Computed values

| formula | space group | theory | mean atomic volume [Å3/atom] | experiment |
|---|---|---|---|---|
| monoclinic UCuBr6 | C2, monoclinic | r2SCAN+rVV10 | 30.9 | - |
| orthorhombic MnCO3 | Pnma, orthorhombic | r2SCAN+U | 10.6 | MnCO3 (R-3c): volume = 10.32 Å³/atom (diffraction) |
| tetragonal Pt5Mg4Y | P4/mmm, tetragonal | DFT (r2SCAN) | 16.8 | - |
| LaRuSn3 | I4mm | DFT (r2SCAN) | 25.2 | LaRuSn3 (Pm-3n): volume = 23.34 Å³/atom (diffraction) |
| KSrPuCl6 | P-31c | r2SCAN+rVV10 | 32.6 | - |
| monoclinic Cu4Ni2La3 | C2/m, monoclinic | DFT (r2SCAN) | 20.1 | - |
| orthorhombic CoV2Si | Ama2, orthorhombic | DFT (r2SCAN) | 11.9 | - |
| triclinic C6H6FeN3O2S | P-1, triclinic | r2SCAN+rVV10 | 10.8 | volume = 11.46 Å³/atom (273 K, diffraction) |